First-principles data

Task: estimate the PBE+D3(BJ) result for the neutral Li vacancy (next to 3 Bi and 9 Li) in Li5Bi [R32] (24-atom host supercell, Bi-rich regime) (remark: doubtful: it includes the strain energy of another functional's geometry).
Answer: formation energy 0.38 eV

Task: estimate the PBEsol result for C substituting for F in silver subfluoride (Ag2F) [P-3m1] (11.1% C).
Answer: lattice constant a 2.982 Å, lattice constant c 5.595 Å, mean distance from the doped site to its 6 nearest neighbours 2.270 Å and change in volume per atom -0.165 %

Task: estimate the RPBE result for the CoNiCu(11-20) surface [P3m1] (4.9 Å thick layer).
Answer: work function 3.99 eV

Q: What does PBEsol give for the rock-salt HfC(110) surface [Fm-3m] (6.5 Å thick layer)?
A: The density of states within about 0.2 eV of the Fermi level is 0.281 states/eV per atom.

Q: What does PBE give for the PdTeSe(010) surface [C2/m] (4.0 Å thick layer)?
A: The mean distance to the nearest neighbour is 2.520 Å, the distance between the film's outermost nuclei is 2.610 Å and the shortest distance between two atoms is 2.483 Å.

Q: What does HSE06@PBE give for a neutral O vacancy (site 4 of 6) in La3YO6 [P3m1] (30-atom cell)?
A: The calculated widest gap near the Fermi level is 3.781 eV and the calculated gap between filled and empty levels is 1.371 eV.

Q: What does PBE give for the (100) surface of TaW [Cmmm] (8.0 Å film)?
A: The density of states within about 0.2 eV of the Fermi level is 0.993 states/eV per atom.

Q: What does r2SCAN give for the Nb2CN(001) surface [Pmmn] (12.5 Å thick layer) (remark: doubtful: it includes the strain energy of another functional's geometry)?
A: The surface energy is 1.93 J/m2.

Q: What does PBEsol give for the neutral Co vacancy in Ti3Co3Ge2Si [P3] (27-atom supercell, referenced to the pure elements)?
A: The formation energy is 1.91 eV.

Q: What does r2SCAN give for substitutional Zr on the Hf site in HfTi2C3 [P-3m1] (site fraction 1/4) (remark: doubtful)?
A: The substitution energy is 0.34 eV.

Task: estimate the r2SCAN result for Si2GeN4 [P2_1/m].
Answer: volume 11.0 Å³/atom

Task: estimate the PET-OMat-S (machine-learned potential) result for the (100) surface of Ni3Sn [Pmmn] (8.4 Å film).
Answer: surface energy 1.39 J/m2

Task: estimate the r2SCAN result for a sheet of MoSeTe [P-3m1] (4 layers).
Answer: calculated band gap 0.51 eV

Task: estimate the PBEsol result for In4GaTe5 [C2/m].
Answer: formation energy -0.27 eV/atom

Task: estimate the r²SCAN+D4 result for the (11-20) surface of CuPt-ordered InGaSb2 [R3m] (4.5 Å film).
Answer: electron affinity 3.75 eV

Task: estimate the LDA result for WVS2Se2 [P3m1].
Answer: density of states within about 0.4 eV of the Fermi level 0.383 states/eV per atom, spin polarisation near the Fermi level -8.92 % and largest spin moment on one atom 0.426 μB

Q: What does PBEsol give for a two-dimensional crystal of LuLaTe6 (biaxial strain ε_∥ = +2.4%) (remark: doubtful)?
A: The density of states within about 0.4 eV of the Fermi level is 0.324 states/eV per atom.

Task: estimate the PBEsol result for GeSi3O8 [C2/m].
Answer: volume 8.3 Å³/atom

Task: estimate the mBJ result for hexagonal ZnS.
Answer: calculated widest gap near the Fermi level 3.833 eV and calculated gap between filled and empty levels 3.833 eV
Experimentally, ZnS (P63mc) has a band gap of 3.91 eV (2H, 2 K, gap at Gamma).

Q: What does LDA give for Ga4Al3Sb7 [Cm]?
A: The calculated widest gap near the Fermi level is 0.410 eV and the calculated gap between filled and empty levels is 0.410 eV.

Task: estimate the PBE+D3 result for La2AgCuSi2 [P-6m2].
Answer: density of states within about 0.2 eV of the Fermi level 0.625 states/eV per atom

Q: What does rev-vdW-DF2 give for PdWO4 [Cmmm]?
A: The volume is 12.7 Å³/atom.

Task: estimate the PBEsol result for substitutional In on the Pb site in Sn2PbSi [Pmm2] (12.5% In-doped).
Answer: density of states within about 0.4 eV of the Fermi level 0.150 states/eV per atom

Task: estimate the PET-OMAD-S (machine-learned potential) result for Zr3TaSi2Ge2 [Fmmm] (remark: doubtful: the cell and its end members may not have kept one structure).
Answer: energy of mixing from Zr2SiGe and Ta2SiGe in the Pmmm structure 12.84 meV/atom

Q: What does PBEsol give for ilmenite-type MgGeO3 [R-3]?
A: The lattice constant a is 4.962 Å and the lattice constant c is 13.76 Å.
In experiments on MgGeO3 (R-3), a = 4.938, c = 13.743 Å (diffraction).

Task: estimate the PBE result for the α-Ge(001) surface (5.8 Å film with H-terminated surfaces).
Answer: calculated band gap 1.72 eV

Task: estimate the PET-OMat-S+D3(BJ) (machine-learned potential) result for KSbSe2 [P2/c].
Answer: lowest optical phonon at the zone centre (negative if imaginary) 19.67 cm⁻¹

Task: estimate the PBE+D3(BJ) result for a two-dimensional crystal of TaWS4 [Pmma] (1L nanosheet).
Answer: cleavage energy 0.57 J/m2

Q: What does PBE+D3(BJ) give for SnPtS2Se2 [C2/m]?
A: The lattice constant a is 12.89 Å, the lattice constant b is 3.685 Å, the lattice constant c is 6.386 Å, the density is 6.590 g/cm³, the mean distance to the nearest neighbour is 2.485 Å and the β of the conventional cell is 117.1 °.

Q: What does r2SCAN give for a neutral V vacancy in C15 TaV2 [Fd-3m] (24-atom cell) (remark: doubtful)?
A: The density of states within about 0.4 eV of the Fermi level is 0.984 states/eV per atom.

Task: estimate the PBEsol result for Hf substituting for Ta in ferroelectric LiTaO3 [R3c] (25% Hf).
Answer: calculated widest gap near the Fermi level 3.701 eV and calculated gap between filled and empty levels 0.000 eV
When undoped LiTaO3 (R3c) is measured, the band gap is 4.8 eV.

Q: What does PBEsol give for a (001)-cut slab of PdAl (t ≈ 7 Å, outermost Al atoms replaced with Hf)?
A: The calculated band gap is 0.00 eV.